With vdW-DF3-opt1, we obtain for KLaGeS$_{4}$ [P2$_{1}$, no. 4] a theoretical max. energy gap near E$_{F}$ of 2.353 eV and a theoretical energy separation between the highest filled and lowest empty states of 2.353 eV. In experiments on it, the band gap is 3.4 eV (monoclinic).
With PBEsol, we obtain for the $\mathrm{Ti_{Ru}}$ defect in RuTlF$_{6}$ [R$\bar{3}$, no. 148] (1 in 4) a theoretical max. energy gap near E$_{F}$ of 0.488 eV and a theoretical energy separation between the highest filled and lowest empty states of 0.000 eV.
With HSEsol, we obtain for Li$_{7}$TaO$_{6}$ [R3, no. 146] a theoretical max. energy gap near E$_{F}$ of 6.063 eV and a theoretical energy separation between the highest filled and lowest empty states of 6.063 eV.
Calculations on the neutral $\mathrm{Va_{O}}$ defect (site 2 of 4) in barium indate [Pmm2, no. 25] (36-atom cell) with HSE06 yield a theoretical max. energy gap near E$_{F}$ of 0.819 eV and a theoretical energy separation between the highest filled and lowest empty states of 0.736 eV. As measured, Ba2In2O5 (Ima2) has an optical gap of 2.94 eV (at an unstated temperature, by diffuse reflectance spectroscopy, on a polycrystal).
With HSE06, we obtain for the neutral $\mathrm{Va_{Se}}$ defect (site 6 of 6) in Mg$_{3}$CdZn$_{2}$Se$_{6}$ [Cm, no. 8] (36-atom cell) a theoretical max. energy gap near E$_{F}$ of 2.432 eV and a theoretical energy separation between the highest filled and lowest empty states of 2.432 eV.
With HSE06, we obtain for the neutral $\mathrm{Va_{F}}$ defect (site 1 of 3) in MgAuF$_{5}$ [P$\bar{1}$, no. 2] (28-atom cell) (remark: doubtful) a theoretical max. energy gap near E$_{F}$ of 1.665 eV.
Calculations on Cd$_{6}$Hg$_{12}$Zn$_{3}$Te$_{20}$I [Cm, no. 8] with HSE06 yield a theoretical max. energy gap near E$_{F}$ of 0.224 eV and a theoretical energy separation between the highest filled and lowest empty states of 0.000 eV.
Calculations on MgPd$_{3}$O$_{6}$ [Cmmm, no. 65] with optB86b-vdW yield a theoretical max. energy gap near E$_{F}$ of 0.333 eV and a theoretical energy separation between the highest filled and lowest empty states of 0.333 eV.
With PBEsol, we obtain for Mg$_{2}$GeSi$_{2}$O$_{8}$ [C2/m, no. 12] a theoretical max. energy gap near E$_{F}$ of 3.305 eV and a theoretical energy separation between the highest filled and lowest empty states of 3.305 eV.
Calculations on the neutral $\mathrm{Va_{La}}$ defect in Ba$_{2}$La$_{2}$CoTe$_{2}$O$_{12}$ [R$\bar{3}$, no. 148] (38-atom cell) with r2SCAN (remark: doubtful: the run may have ended in a false, metastable or unconverged electronic or spin state) yield a theoretical max. energy gap near E$_{F}$ of 0.480 eV and a theoretical energy separation between the highest filled and lowest empty states of 0.000 eV.
Calculations on the neutral $\mathrm{Va_{Se}}$ defect in a sheet of ordered InSe$_{0.5}$S$_{0.5}$ (32-atom cell) with HSE06 yield a theoretical max. energy gap near E$_{F}$ of 1.646 eV and a theoretical energy separation between the highest filled and lowest empty states of 1.646 eV.
With rSCAN, we obtain for W$_{3}$MoSe$_{6}$Te$_{2}$ [Imm2, no. 44] a theoretical max. energy gap near E$_{F}$ of 0.887 eV and a theoretical energy separation between the highest filled and lowest empty states of 0.887 eV.
Calculations on the $\mathrm{Hg_{Cd}}$ defect (site 4 of 4) in Cd$_{4}$Zn$_{4}$SSe$_{7}$ [Pm, no. 6] (1 in 8) with GW (G0W0 from r²SCAN) yield a theoretical max. energy gap near E$_{F}$ of 1.566 eV and a theoretical energy separation between the highest filled and lowest empty states of 1.566 eV.
Calculations on InAl$_{2}$BP$_{4}$ [Pm, no. 6] with GW (G0W0 from r²SCAN) yield a theoretical max. energy gap near E$_{F}$ of 1.306 eV and a theoretical energy separation between the highest filled and lowest empty states of 1.306 eV.
With HSE06, we obtain for the $\mathrm{Au_{Cu}}$ defect in CZTSe [I$\bar{4}$2m, no. 121] (1 in 8) (remark: doubtful) a theoretical max. energy gap near E$_{F}$ of 0.497 eV. In experiments on undoped Cu2ZnSnSe4 (tetragonal (kesterite or stannite), I-4), the band gap is 0.93 eV (300 K, spectroscopic ellipsometry).
Calculations on the neutral $\mathrm{Va_{I}}$ defect (next to 1 Mn and 2 Pb) in PbMn$_{2}$I$_{6}$ [C2/m, no. 12] (36-atom cell) with HSE06+D3(BJ) yield a theoretical max. energy gap near E$_{F}$ of 1.328 eV, a theoretical energy separation between the highest filled and lowest empty states of 1.060 eV, a total spin magnetic moment of the cell of 39 μ_B and a largest on-site spin moment of 4.551 μ_B.